BaIr2As2 (I4/mmm): theory against experiment

Lattice constant c
- calculated, r2SCAN: 12.99 Å
- measured: 12.787 Å (polycrystal, 295 K, powder X-ray diffraction)

Lattice constant a
- calculated, r2SCAN: 4.068 Å
- measured: 4.052 Å (polycrystal, 295 K, powder X-ray diffraction)

Debye temperature
- calculated, PBEsol: 249.1 K
- calculated, r2SCAN: 253 K
- calculated, rev-vdW-DF2: 236.6 K
- calculated, PET-MAD-S 1.6 (machine-learned potential): 246.9 K
- calculated, MACE-MPA-0 (machine-learned potential): 229.4 K
- calculated, PET-OMat-S (machine-learned potential): 230.5 K
- measured: 202 K (polycrystal, calorimetric, T³ term of the heat capacity)